## β-CuCNS (space group R3m)
HSE results
unit-cell parameter a: 3.904 Å
c-axis length: 16.43 Å
crystal density: 2.795 g/cm³
mean nearest-neighbour (NN) spacing: 1.477 Å
measured: a = 3.857, c = 16.449 Å (3-layer polytype, powder X-ray diffraction); CuCNS (phase not stated): density = 2.85 g/cm³ (288 to 298 K)

## YZr2Rh4Zn intermetallic (space group R-3m, #166)
r²SCAN results
unit-cell parameter a: 4.560 Å
c-axis length: 22.84 Å
crystal density: 9.063 g/cm³
mean nearest-neighbour (NN) spacing: 2.714 Å

## Y2FeC (yttrium iron carbide) (space group Immm, #71), AFM stacking of FM (001) layers
GGA-PBEsol results
unit-cell parameter a: 3.496 Å
lattice parameter b: 3.639 Å
c-axis length: 12.67 Å
crystal density: 5.061 g/cm³
mean nearest-neighbour (NN) spacing: 2.110 Å

## Hf4FeZn3 intermetallic (space group P4/mmm, #123), non-spin-polarized
GGA-PBEsol results
unit-cell parameter a: 3.186 Å
c-axis length: 13.11 Å
crystal density: 12.05 g/cm³
mean nearest-neighbour (NN) spacing: 2.769 Å

## Cs4Ca4AsPSb2 (space group Aem2, #39)
r²SCAN results
unit-cell parameter a: 10.61 Å
lattice parameter b: 10.61 Å
c-axis length: 17.11 Å
crystal density: 3.593 g/cm³
mean nearest-neighbour (NN) spacing: 3.278 Å
smallest first-neighbour distance of cesium: 3.818 Å

## C3H6N8O (space group P21/c, #14)
r2SCAN+D3(BJ) results
unit-cell parameter a: 8.402 Å
lattice parameter b: 7.133 Å
c-axis length: 12.33 Å
crystal density: 1.681 g/cm³
mean nearest-neighbour (NN) spacing: 1.192 Å
conventional-cell β: 114.5 degrees
measured: a = 8.538 Å (single crystal, 115.75 K, single-crystal X-ray diffraction, on the paper's own axes)

## La4NiPdN4 (space group Cmmm)
r²SCAN results
unit-cell parameter a: 5.293 Å
lattice parameter b: 12.49 Å
c-axis length: 5.286 Å
crystal density: 7.382 g/cm³
mean nearest-neighbour (NN) spacing: 2.155 Å
smallest first-neighbour distance of palladium: 2.084 Å

## In5P3Sb2 (space group Imm2), +4.5% biaxial strain in the (001) plane
r²SCAN results
unit-cell parameter a: 4.551 Å
lattice parameter b: 22.86 Å
c-axis length: 5.815 Å
crystal density: 4.999 g/cm³
mean nearest-neighbour (NN) spacing: 2.636 Å
smallest first-neighbour distance of indium: 2.590 Å

## Hf2Ni3CuAl2 (space group P3m1)
r²SCAN results
unit-cell parameter a: 4.081 Å
c-axis length: 7.957 Å
crystal density: 9.413 g/cm³
mean nearest-neighbour (NN) spacing: 2.489 Å
smallest first-neighbour distance of aluminum: 2.413 Å
longest Al–X distance (X = first-shell neighbor): 2.486 Å

## TiNbN2 (titanium niobium nitride) (space group P4/mmm, #123), ε_biax = +0.8% in the (001) plane
r²SCAN results
unit-cell parameter a: 3.096 Å
c-axis length: 4.303 Å
crystal density: 6.797 g/cm³
mean nearest-neighbour (NN) spacing: 2.152 Å
smallest first-neighbour distance of titanium: 2.152 Å
longest Ti–X distance (X = first-shell neighbor): 2.189 Å

## HfSn2S6, sheet
r²SCAN results
unit-cell parameter a: 3.655 Å
lattice parameter b: 19.11 Å
mean nearest-neighbour (NN) spacing: 2.557 Å
out-of-plane distance between the outermost atoms: 2.923 Å

## C5N4 (space group R3c, #161), at p = 2 GPa
HSE06+D3 results
unit-cell parameter a: 8.492 Å
c-axis length: 11.15 Å
crystal density: 1.661 g/cm³
mean nearest-neighbour (NN) spacing: 1.183 Å
smallest first-neighbour distance of nitrogen: 1.145 Å
longest N–X distance (X = first-shell neighbor): 1.147 Å
measured: C5N4 (R3c) at ambient pressure: a = 9.062, c = 11.625 Å

## SnCd4Se4Te (space group R3m, #160), ε_biax = +2.4% in the (0001) plane
r²SCAN results
unit-cell parameter a: 4.217 Å
c-axis length: 49.39 Å
crystal density: 6.625 g/cm³
mean nearest-neighbour (NN) spacing: 2.908 Å
smallest first-neighbour distance of selenium: 2.857 Å
longest Se–X distance (X = first-shell neighbor): 2.989 Å

## FeAg2CuO4 (iron silver copper oxide) (space group P2/m, #10)
r²SCAN results
unit-cell parameter a: 5.389 Å
lattice parameter b: 2.877 Å
c-axis length: 6.431 Å
crystal density: 7.035 g/cm³
mean nearest-neighbour (NN) spacing: 1.953 Å
conventional-cell β: 109.1 degrees

## NiCu intermetallic (space group P3m1, #156), at p = 8 GPa
GGA-PBEsol results
unit-cell parameter a: 2.446 Å
c-axis length: 8.051 Å
crystal density: 9.734 g/cm³
mean nearest-neighbour (NN) spacing: 2.431 Å
smallest first-neighbour distance of nickel: 2.415 Å
longest Ni–X distance (X = first-shell neighbor): 2.463 Å

## C12H16Cl4N2O6Pt (space group P-1, #2), at p = 2 GPa
r2SCAN+D3(BJ) results
unit-cell parameter a: 6.771 Å
lattice parameter b: 8.073 Å
c-axis length: 8.463 Å
crystal density: 2.543 g/cm³
mean nearest-neighbour (NN) spacing: 1.226 Å
smallest first-neighbour distance of carbon: 1.078 Å
measured: C12H16Cl4N2O6Pt (P-1): a = 6.955, b = 8.519, c = 8.979 Å (173 K, X-ray diffraction, on the paper's own axes)

## Te2SeSO8 (space group Cm, #8), ε_[010] = +1%, uniaxial
r²SCAN results
unit-cell parameter a: 13.02 Å
lattice parameter b: 6.727 Å
c-axis length: 4.423 Å
crystal density: 4.462 g/cm³
mean nearest-neighbour (NN) spacing: 1.718 Å
smallest first-neighbour distance of oxygen: 1.519 Å

## WN (space group P63mc), +0.8% biaxial strain in the (0001) plane
r²SCAN results
unit-cell parameter a: 5.774 Å
c-axis length: 5.718 Å
crystal density: 15.92 g/cm³
mean nearest-neighbour (NN) spacing: 2.172 Å
smallest first-neighbour distance of nitrogen: 2.155 Å
longest N–X distance (X = first-shell neighbor): 2.239 Å
measured: unstrained WN (phase not stated): density = 15940 kg/m³

## Sn3Si2 (tin silicide) (space group R-3m, #166), ε_biax = +1% in the (0001) plane
r²SCAN results
unit-cell parameter a: 4.371 Å
c-axis length: 52.89 Å
crystal density: 4.695 g/cm³
mean nearest-neighbour (NN) spacing: 2.569 Å
smallest first-neighbour distance of silicon: 2.351 Å
longest Si–X distance (X = first-shell neighbor): 2.654 Å

## NiCuPt intermetallic (space group Imma, #74), at p = 4.5 GPa
GGA-PBEsol results
unit-cell parameter a: 4.640 Å
lattice parameter b: 4.665 Å
c-axis length: 6.623 Å
crystal density: 14.70 g/cm³
mean nearest-neighbour (NN) spacing: 2.457 Å

## Y3Zn4Al2 intermetallic (space group C2/m, #12)
r²SCAN results
unit-cell parameter a: 10.53 Å
lattice parameter b: 4.436 Å
c-axis length: 8.478 Å
crystal density: 5.265 g/cm³
mean nearest-neighbour (NN) spacing: 2.721 Å
conventional-cell β: 112.0 degrees

## Cd4Se3Te (space group Cm, #8), ε_biax = +2.4% in the (100) plane
r²SCAN results
unit-cell parameter a: 16.14 Å
lattice parameter b: 4.528 Å
c-axis length: 7.819 Å
crystal density: 5.407 g/cm³
mean nearest-neighbour (NN) spacing: 2.700 Å
smallest first-neighbour distance of selenium: 2.671 Å

## K2CdCl4 (potassium cadmium chloride) (space group C2/m, #12)
GGA-PBEsol results
unit-cell parameter a: 12.86 Å
lattice parameter b: 4.003 Å
c-axis length: 8.194 Å
crystal density: 2.958 g/cm³
mean nearest-neighbour (NN) spacing: 2.753 Å
conventional-cell β: 117.8 degrees

## Mg2Ga (space group P-62c), at 4 GPa
GGA-PBEsol results
remark: doubtful: the cell's symmetry or starting geometry may have kept it from a lower structure
unit-cell parameter a: 7.602 Å
c-axis length: 6.578 Å
mean nearest-neighbour (NN) spacing: 2.773 Å
smallest first-neighbour distance of gallium: 2.703 Å
longest Ga–X distance (X = first-shell neighbor): 2.896 Å
measured: Mg2Ga (hexagonal, P-62c) at ambient pressure: a = 7.87, c = 6.95 Å

## In (space group Pa-3, #205)
GGA-PBEsol results
unit-cell parameter a: 5.940 Å
crystal density: 7.278 g/cm³
mean nearest-neighbour (NN) spacing: 3.173 Å
measured: In (face-centred tetragonal, I4/mmm): density = 7.3 g/cm³ (293.2 K)

## NiWSe4 (space group P2/c), -0.75% uniaxial strain along [100]
r²SCAN results
unit-cell parameter a: 5.391 Å
lattice parameter b: 6.992 Å
c-axis length: 6.116 Å
crystal density: 8.047 g/cm³
mean nearest-neighbour (NN) spacing: 2.423 Å
smallest first-neighbour distance of nickel: 2.405 Å

## NdCuIn3 intermetallic (space group I4mm, #107)
GGA-PBEsol results
unit-cell parameter a: 4.477 Å
c-axis length: 11.47 Å
crystal density: 7.977 g/cm³
mean nearest-neighbour (NN) spacing: 2.703 Å

## UOsGa5 intermetallic (space group P4/mmm, #123)
GGA-PBEsol results
unit-cell parameter a: 4.325 Å
c-axis length: 6.610 Å
crystal density: 10.43 g/cm³
mean nearest-neighbour (NN) spacing: 2.649 Å
smallest first-neighbour distance of gallium: 2.535 Å
longest Ga–X distance (X = first-shell neighbor): 3.058 Å
measured: a = 4.318, c = 6.813 Å (HoGa5Co type)

## C4H7BrINTe2 (space group Cc, #9)
HSE results
unit-cell parameter a: 18.64 Å
lattice parameter b: 6.492 Å
c-axis length: 13.34 Å
crystal density: 2.987 g/cm³
mean nearest-neighbour (NN) spacing: 1.472 Å
conventional-cell β: 133.0 degrees

## Ga2AlPAs2 (space group Imm2, #44), ε_biax = -2% in the (010) plane
GGA-PBEsol results
unit-cell parameter a: 3.882 Å
lattice parameter b: 4.012 Å
c-axis length: 16.41 Å
crystal density: 4.514 g/cm³
mean nearest-neighbour (NN) spacing: 2.385 Å
smallest first-neighbour distance of phosphorus: 2.353 Å

## GaAlSTeSe (space group P1), -1% biaxial strain in the (100) plane
r²SCAN results
unit-cell parameter a: 6.905 Å
lattice parameter b: 7.945 Å
c-axis length: 10.40 Å
crystal density: 4.223 g/cm³
mean nearest-neighbour (NN) spacing: 2.334 Å
smallest first-neighbour distance of gallium: 2.206 Å

## Ga2TeSe (space group P63mc, #186), ε_biax = -0.8% in the (0001) plane
r2SCAN+D3(BJ) results
unit-cell parameter a: 3.886 Å
crystal density: 5.301 g/cm³
mean nearest-neighbour (NN) spacing: 2.490 Å
smallest first-neighbour distance of tellurium: 2.611 Å
longest Te–X distance (X = first-shell neighbor): 2.611 Å
strain along the (0001) plane normal: 0.328 %